Computed values

1. triclinic silver gold phosphide (Ag₃AuP₆) (P-1): r2SCAN volume per atom 19.5 Å^3/atom
2. orthorhombic rubidium gold sulfide (RbAuS) (Cmcm): r²SCAN+rVV10 volume per atom 28.8 Å^3/atom; vs experiment: volume 29.63 Å³/atom (diffraction)
3. hexagonal Mn₂Au intermetallic (P6₂22): r2SCAN volume per atom 15.7 Å^3/atom; vs experiment: Mn2Au (I4/mmm): volume 15.76 Å³/atom (diffraction)
4. monoclinic lithium palladium gallium oxide (LiPd₂GaO₆) (C2/c): r2SCAN volume per atom 11.8 Å^3/atom
5. tetragonal cesium palladium antimonide (Cs₂PdSb₂) (I4/m): r2SCAN volume per atom 46.1 Å^3/atom
6. tetragonal magnesium manganese telluride (MgMn₃Te₄) (I-42m): r²SCAN+rVV10 volume per atom 29.8 Å^3/atom
7. tetragonal magnesium cobalt germanide (Mg₃Co₄Ge₄) (I4/mmm): r2SCAN volume per atom 15.0 Å^3/atom
8. hexagonal sodium barium arsenide (NaBaAs) (P6₃mc): r²SCAN+rVV10 volume per atom 29.8 Å^3/atom
9. tetragonal K₅Na₂O₂F₃ (I4/mmm): r2SCAN volume per atom 18.0 Å^3/atom
10. cubic chromium antimonide (CrSb₃) (Im-3): r2SCAN volume per atom 27.1 Å^3/atom
11. monoclinic sodium cobalt oxide (Na₅CoO₄) (C2): r2SCAN volume per atom 13.5 Å^3/atom; vs experiment: Na5CoO4 (Pbca): volume 14.00 Å³/atom (diffraction)
12. tetragonal calcium tin fluoride (CaSn₂F₆) (P4₂/m): PBE volume per atom 28.3 Å^3/atom; vs experiment: CaSn2F6 (P-1): volume 16.73 Å³/atom (diffraction)
13. tetragonal Y₂Au₅In intermetallic (P4/mmm): r2SCAN volume per atom 20.5 Å^3/atom
14. hexagonal bismuth gold sulfide (BiAu₃S₃) (P6₃): r²SCAN+D4 volume per atom 23.6 Å^3/atom
15. hexagonal calcium copper silicide (Ca₆Cu₅Si₇) (P-62m): r2SCAN volume per atom 20.1 Å^3/atom
16. MoSi2 (C222): PBE volume per atom 13.6 Å^3/atom; vs experiment: MoSi2 (I4/mmm): volume 13.42 Å³/atom (diffraction)